Computed values

Within DFT-LDA, gallium(III) arsenide is found to have a Poisson's ratio (Hill) of 0.245, a Vickers hardness (empirical model) of 6.908 GPa, a polycrystalline P-wave velocity of 4.994 km s⁻¹, a transverse sound velocity vt of the polycrystalline aggregate of 2.902 km s⁻¹ and an elastic-constant Debye temperature TD of 341.6 K. In experiments on GaAs (F-43m), the Poisson's ratio is 0.24, the Vickers hardness is 6.8 GPa (load 0.5 N, 295 K), the longitudinal speed of sound is 5.15 km/s (acoustic velocity for backward Brillouin scattering), the transverse speed of sound is 3.35 km/s (single crystal, 300 K, piezoelectrically active shear mode) and the Debye temperature is 340 K (zincblende).
Within optB86b-vdW, cubic tantalum germanide TaGe (No. 225) is found to have a Poisson's ratio (Hill) of 0.326, a polycrystalline P-wave velocity of 4.543 km s⁻¹, a transverse sound velocity vt of the polycrystalline aggregate of 2.311 km s⁻¹ and an elastic-constant Debye temperature TD of 293.9 K.
Within r2SCAN meta-GGA, cubic ordered Mg0.75Cd0.25Te (No. 215) is found to have a Poisson's ratio (Hill) of 0.340, a polycrystalline P-wave velocity of 3.662 km s⁻¹, a transverse sound velocity vt of the polycrystalline aggregate of 1.805 km s⁻¹ and an elastic-constant Debye temperature TD of 186.0 K.
Within DFT (PBEsol), cubic CTiO4 (No. 216) is found to have a Poisson's ratio (Hill) of 0.385, a polycrystalline P-wave velocity of 9.386 km s⁻¹, a transverse sound velocity vt of the polycrystalline aggregate of 4.056 km s⁻¹ and an elastic-constant Debye temperature TD of 538.0 K.